Calculated properties

Calculations on Pd substituting for Ni in NiAl (R-3m) (under +1.6% of biaxial strain in the (0001) plane ({111} on the underlying cubic axes), 1 in 16) with DFT-r2SCAN yield a D(E) averaged from about 0.4 eV below to about 0.4 eV above E_F of 0.448 states/eV per atom.
With optB88-vdW, we obtain for TiHfCN (Pm) a D(E) averaged from about 0.4 eV below to about 0.4 eV above E_F of 0.308 states/eV per atom.
Calculations on MgZn3Cd6In6 (P1) with DFT-PBEsol yield a D(E) averaged from about 0.4 eV below to about 0.4 eV above E_F of 0.350 states/eV per atom.
Calculations on Ba10InAl10Bi (Pmm2) with r2SCAN+rVV10 yield a D(E) averaged from about 0.4 eV below to about 0.4 eV above E_F of 0.452 states/eV per atom.
With DFT-PBEsol, we obtain for MnGa4 (Im-3m) a D(E) averaged from about 0.4 eV below to about 0.4 eV above E_F of 0.372 states/eV per atom and a highest spin moment of any atom of 1.039 μB. Experimentally, it has an ordered moment of 0.8 μB (for Mn, at 1.5 K, by neutron powder diffraction, on a polycrystal).
With optB88-vdW, we obtain for a cesium atom occupying a potassium lattice site in KCu4Se3 (P4/mmm) (on 1 of 4 sublattice sites) a D(E) averaged from about 0.4 eV below to about 0.4 eV above E_F of 0.492 states/eV per atom.
Calculations on a carbon atom occupying an arsenic lattice site (next to 3 In and 3 Sc) in ScInAlAs3 (P3m1) (8.33% C doping) with DFT-PBEsol yield a D(E) averaged from about 0.4 eV below to about 0.4 eV above E_F of 0.273 states/eV per atom.
Calculations on a neutral Pd-on-Zn antisite in PdZnAl4 (I222) (under -1.2% of biaxial strain in the (100) plane, 24-atom cell) with DFT-PBE yield a D(E) averaged from about 0.4 eV below to about 0.4 eV above E_F of 0.353 states/eV per atom.
Calculations on Hf3WAl2C2 (P3m1) with DFT-r2SCAN yield a D(E) averaged from about 0.4 eV below to about 0.4 eV above E_F of 0.333 states/eV per atom.
Calculations on IrPt7 (Cmmm) with DFT-r2SCAN yield a D(E) averaged from about 0.4 eV below to about 0.4 eV above E_F of 1.392 states/eV per atom.
Calculations on an arsenic atom occupying a germanium lattice site (site 4 of 5) in Ge5Sn7 (Pmm2) (20% As doping) with DFT-PBEsol yield a D(E) averaged from about 0.4 eV below to about 0.4 eV above E_F of 0.178 states/eV per atom.
Calculations on AlB2-type hafnium diboride (P6/mmm) with DFT (LDA) yield a D(E) averaged from about 0.4 eV below to about 0.4 eV above E_F of 0.091 states/eV per atom.
With DFT-PBE, we obtain for a tin atom occupying an indium lattice site in β-W-type Nb3In (on 1 of 8 sublattice sites) a D(E) averaged from about 0.4 eV below to about 0.4 eV above E_F of 1.276 states/eV per atom.
With r2SCAN+rVV10, we obtain for a hafnium atom occupying a titanium lattice site (next to 4 Mo and 6 Si) in NbMoTi2Si4 (Pmm2) (on 1 of 8 sublattice sites) a D(E) averaged from about 0.4 eV below to about 0.4 eV above E_F of 0.465 states/eV per atom.
With optB88-vdW, we obtain for a boron atom occupying a carbon lattice site (next to 3 Ti and 3 Zr) in ZrTi2C3 (P-3m1) (on 1 of 12 sublattice sites) a D(E) averaged from about 0.4 eV below to about 0.4 eV above E_F of 0.194 states/eV per atom.
With r2SCAN+D3(BJ), we obtain for Hf2SSe2Te (P3m1) (remark: doubtful: the average over energy may be far from the value at the Fermi level itself, and can even change the other way) a D(E) averaged from about 0.4 eV below to about 0.4 eV above E_F of 0.307 states/eV per atom.
Calculations on a nickel atom occupying an iron lattice site in Heusler Co2FeSi (on 1 of 8 sublattice sites) with DFT-PBEsol (remark: doubtful) yield a D(E) averaged from about 0.4 eV below to about 0.4 eV above E_F of 0.801 states/eV per atom and a DOS spin polarization near E_F of -44.54 %.
With DFT-r2SCAN, we obtain for neutral interstitial carbon in Nb2MoN3 (Cmcm) (36-site supercell) a D(E) averaged from about 0.4 eV below to about 0.4 eV above E_F of 0.288 states/eV per atom.
Calculations on a barium atom occupying a lanthanum lattice site in LaPt5 (P6/mmm) (25% Ba doping) with LAK yield a D(E) averaged from about 0.4 eV below to about 0.4 eV above E_F of 0.608 states/eV per atom.
With DFT-PBEsol, we obtain for a tantalum atom occupying a niobium lattice site in NbCo2 (Fd-3m) (on 1 of 8 sublattice sites) a D(E) averaged from about 0.4 eV below to about 0.4 eV above E_F of 1.497 states/eV per atom.
With DFT-PBEsol, we obtain for MnFe2Pd3Ni6 (Pm) a D(E) averaged from about 0.4 eV below to about 0.4 eV above E_F of 0.780 states/eV per atom, a DOS spin polarization near E_F of -40.06 % and a highest spin moment of any atom of 3.442 μB.
With TPSS, we obtain for Fe substituting for Ti in delta-TiH2 (Fm-3m) (1 in 8) a D(E) averaged from about 0.4 eV below to about 0.4 eV above E_F of 0.448 states/eV per atom, a DOS spin polarization near E_F of -23.44 %, a total spin moment m_s of the cell of 1.739 μB and a highest spin moment of any atom of 2.246 μB.
With PBE+D3(BJ), we obtain for an antimony atom occupying a tellurium lattice site in WVS2Te2 (P-6m2) (25% Sb doping) a D(E) averaged from about 0.4 eV below to about 0.4 eV above E_F of 0.411 states/eV per atom, a DOS spin polarization near E_F of -10.20 %, a total spin moment m_s of the cell of 0.870 μB and a highest spin moment of any atom of 0.649 μB.
Calculations on a tin atom occupying a thallium lattice site in B2 MgTl (Pm-3m) (25% Sn doping) with DFT-PBE yield a D(E) averaged from about 0.4 eV below to about 0.4 eV above E_F of 0.435 states/eV per atom.